[DFT (r2SCAN)] FeSr2B2O6 (P21/c, monoclinic): max. atomic spin moment ms = 3.650 μB
[DFT (r2SCAN)] BaMn2Bi2 (I4/mmm): max. atomic spin moment ms = 4.107 μB; vs lab value: ordered moment = 3.83 μB (for Mn, at 4 K, by neutron diffraction, on a single crystal)
[DFT (PBE)] CoCuLi4O4 (P2/m, monoclinic): max. atomic spin moment ms = 0.979 μB
[DFT (r2SCAN)] Na6FeO4 (P63mc): max. atomic spin moment ms = 3.860 μB
[DFT (PBE)] Mn2K2RbF7 (I4/mmm, tetragonal), +1.5% biaxial strain in the (001) plane (remark: not the ground state): max. atomic spin moment ms = 4.132 μB, E_strain = 1.777 meV atom⁻¹, mean biaxial stress (tension positive) = 1.121 GPa
[PBE+D3(BJ)] VMoS2Se2 (P3m1, trigonal), +1.5% biaxial strain in the (0001) plane: max. atomic spin moment ms = 0.728 μB, E_strain = 5.343 meV atom⁻¹, mean biaxial stress (tension positive) = 3.236 GPa
[DFT (PBE)] chromium(III) tantalate (I41md, tetragonal), +1% biaxial strain in the (001) plane: max. atomic spin moment ms = 2.984 μB
[DFT (r2SCAN)] MnNa3KO4 (P-1, triclinic): max. atomic spin moment ms = 2.820 μB
[WC] elemental iron (Fm-3m, cubic) (remark: doubtful): max. atomic spin moment ms = 0.000 μB; vs lab value: Fe (γ (fcc)): ordered moment = 0.7 μB (for Fe, precipitates in fcc copper, 1.5-4.6 K, neutron diffraction)
[DFT (r2SCAN)] Bi4MnCrEu2 (Imm2, orthorhombic): max. atomic spin moment ms = 6.860 μB
[DFT (PBEsol)] chromium mononitride (I4/mmm, tetragonal): max. atomic spin moment ms = 2.176 μB; vs lab value: CrN (phase not stated): ordered moment = 2.4 μB (for Cr, 77 K)
[vdW-DF-cx] Rb2CuCl4 (Cmce), -1% biaxial strain in the (001) plane: max. atomic spin moment ms = 0.454 μB
[PBE+U] VCuNa3O4 (Cmcm, orthorhombic): max. atomic spin moment ms = 0.480 μB
[PBE+U] NaCuV2O6 (C2/c): max. atomic spin moment ms = 0.000 μB
[DFT (PBE)] CoTi2Si (F-43m, cubic), -2% biaxial strain in the (001) plane: max. atomic spin moment ms = 1.157 μB, E_strain = 8.925 meV atom⁻¹, mean biaxial stress (tension positive) = -4.623 GPa
[PBE+D3(BJ)] Sn2V2S7Se (P3m1, trigonal), -1% uniaxial strain along [11-20]: max. atomic spin moment ms = 1.088 μB, E_strain = 0.722 meV atom⁻¹, uniaxial stress (tension positive) = -1.176 GPa